First-principles data

compound & space group & case & measured & functional & remark & V/N [A^3/atom] \\
\hline
ordered Ta$_{0.5}$Nb$_{0.5}$AsP & Cm, monoclinic & uniaxial strain ∥ [001]: +2% & - & SevenNet-0 (machine-learned potential) & - & 17.6 \\
GeYSbS$_4$ & I$\bar{4}$m2, tetragonal & - & - & PET-OMAD-S (machine-learned potential) & - & 22.8 \\
LiBiHfZrO6 & F-43m & at 9 GPa & - & r²SCAN & - & 13.0 \\
ordered Ge$_{0.1}$Si$_{0.9}$ & R3m, rhombohedral & biaxially strained by -2.25% in the (0001) plane & - & GGA-PBE & - & 20.0 \\
In$_2$AlN$_3$ & Cmc2$_1$, orthorhombic & biaxially strained by +2.25% in the (100) plane & - & GGA-PBEsol & - & 14.0 \\
lonsdaleite (C) & P63/mmc & -0.8% biaxial strain in the (0001) plane & unstrained C (P63/mmc): volume = 5.56 Å³/atom (diffraction) & LCBOP (force field) & - & 5.6 \\
PtRhNiAl$_3$ & P3m1, trigonal & - & - & GGA-PBEsol & - & 13.2 \\
ZrPt$_3$Si$_4$ & Pm, monoclinic & - & - & SevenNet-l3i5 (machine-learned potential) & - & 16.4 \\
Ta$_2$W$_3$CN$_4$ & P$\bar{6}$m2, hexagonal & biaxially strained by +2% in the (11$\bar{2}$0) plane & - & GGA-PBEsol & - & 10.7 \\
ScCoTe & P4/nmm, tetragonal & - & - & SevenNet-l3i5 (machine-learned potential) & - & 20.0 \\
Hf$_2$AgCd & P4mm, tetragonal & biaxially strained by -1.5% in the (001) plane & - & GGA-PBE & - & 20.7 \\
ordered Ga$_{0.875}$Al$_{0.125}$P$_{0.25}$As$_{0.75}$ & R3, rhombohedral & biaxially strained by +1.2% in the (0001) plane & - & PET-OMat-S+D3(BJ) (machine-learned potential) & - & 20.7 \\
anatase HfO$_2$ & I4$_1$/amd, tetragonal & - & HfO2 (P21/c): volume = 11.53 Å³/atom (diffraction) & GGA-PBEsol & - & 13.8 \\
Heusler TiNi$_2$Al & - & - & - & GGA-PBEsol & - & 12.4 \\
cubic InP & F$\bar{4}$3m, cubic & - & volume = 25.41 Å³/atom (diffraction) & AM05 & - & 25.8 \\
Cu2FeGeS4 & Fmm2 & - & Cu2FeGeS4 (I-42m): volume = 18.63 Å³/atom (diffraction) & SevenNet-l3i5 (machine-learned potential) & - & 18.7 \\
KMgP & P4/nmm & - & - & GGA-PBEsol & - & 24.4 \\
Na3CuO3 & P42/mnm & +1.5% biaxial strain in the (110) plane & unstrained Na3CuO3 (Cmce): volume = 12.85 Å³/atom (diffraction) & SevenNet-0 (machine-learned potential) & - & 14.0 \\
TiV$_4$Si$_3$ & I4/mcm, tetragonal & biaxially strained by -2.4% in the (001) plane & - & DFT-LDA & - & 12.3 \\
LiMnPO4 & Pnma & -3% uniaxial strain along [001] & unstrained LiMnPO4 (Pnma): volume = 10.81 Å³/atom (diffraction) & PET-OMat-S (machine-learned potential) & not the ground state & 11.0 \\
Ru$_2$CeSi$_2$ & I4/mmm & -1% biaxial strain parallel to (100) & unstrained Ru2CeSi2 (I4/mmm): volume = 17.15 Å³/atom (diffraction) & GGA-PBEsol & - & 16.4 \\
Cs$_2$TiF$_6$ & P$\bar{3}$m1, trigonal & biaxially strained by +1.5% in the (0001) plane & unstrained Cs2TiF6 (P-3m1): volume = 18.59 Å³/atom (295 K, diffraction) & PET-OMat-S+D3(BJ) (machine-learned potential) & - & 19.1 \\
ordered MgS$_{0.25}$Se$_{0.25}$Te$_{0.5}$ & I4/mmm, tetragonal & - & - & GGA-PBE & - & 23.2 \\
PbZn2SSe2 & P-3m1 & - & - & GGA-PBE & - & 21.5 \\